First-principles data

ReSSe [P63mc] by PBE+D3(BJ) => density of states at the Fermi level 0.760 states/eV per atom, shear modulus (Hill average) 33.71 GPa, Young's modulus (Hill average) 84.13 GPa, elastic constant C11 143.6 GPa, elastic constant C12 10.21 GPa, elastic constant C13 36.59 GPa
Li7O6Ta [R3], uniaxially strained by -0.75% along [1-100] by HSE06@PBE => calculated smallest direct gap 6.631 eV
tetragonal CsI3Pb by PBE0@PBE => calculated smallest direct gap 2.818 eV
CdTe, uniaxially strained by -1% along [111] by bond-order (force field) (remark: without LO-TO splitting) => highest zone-center phonon 186 cm-1 [measured: unstrained CdTe (F-43m): highest zone-centre phonon = 141 cm⁻¹ (Raman scattering)]
NiPtRu2 [P-6m2] by WC => density of states within about 0.2 eV of the Fermi level 1.336 states/eV per atom, mean Fermi velocity 2.961 10⁵ m/s
O9Pb3Ti2Zr [Cmmm], pressurized to 4 GPa by PBEsol => electron effective mass 0.67 m_e
α-NaOH [Cmcm], +3% biaxial strain in the (001) plane by r2SCAN => strain normal to the (001) plane -1.006 %
N2TiZr [P4/mmm] by revTPSS => density of states within about 0.2 eV of the Fermi level 0.420 states/eV per atom, mean Fermi velocity 7.222 10⁵ m/s
hexagonal CdSe, (11-20)-plane biaxial strain: +0.8% by PBEsol => lattice constant a 4.325 Å, lattice constant c 7.087 Å, density 5.585 g/cm³, mean distance to the nearest neighbour 2.641 Å, shortest distance from Cd to its first shell of neighbours 2.641 Å, longest distance from Cd to its first shell of neighbours 2.650 Å [measured: unstrained CdSe (P63mc): density = 5.66 g/cm³; unstrained CdSe (wurtzite, P63mc): a = 4.3, c = 7.007 Å]
Hf3S6Se2Zr [Cm], (100)-plane biaxial strain: -2.4% by PBE+D3(BJ) => energy relative to the unstrained cell 14.40 meV/atom, mean in-plane stress, positive in tension -4.261 GPa
HfS4Zr [I-4m2], pressurized to 5 GPa by MACE-MPA-0 (machine-learned potential) => volume 21.4 Å³/atom
Bi2Sr2Zn [Ibam], uniaxially strained by +2.4% along [001] by r2SCAN => energy relative to the unstrained cell 2.947 meV/atom, uniaxial stress, positive in tension 1.184 GPa
Br4CoMn, freestanding sheet by optB86b-vdW => work function 5.77 eV
Al4N3Sb [Cm] by optB88-vdW => formation energy -0.93 eV/atom
FeMgO2 [R-3m], (0001)-plane biaxial strain: +1.6%, cell clamped out of plane by PBE => density of states within about 0.2 eV of the Fermi level 0.462 states/eV per atom, mean Fermi velocity 2.006 10⁵ m/s, spin polarisation near the Fermi level -100 %, largest spin moment on one atom 3.560 μB
Sn2GeSiO8 [C2/m] by rigid-ion Morse (force field) => shear modulus (Hill average) 130.0 GPa, Young's modulus (Hill average) 332.9 GPa, Poisson's ratio (Hill average) 0.281, longitudinal speed of sound in a polycrystal 8.276 km/s, transverse speed of sound in a polycrystal 4.569 km/s, elastic Debye temperature 695.3 K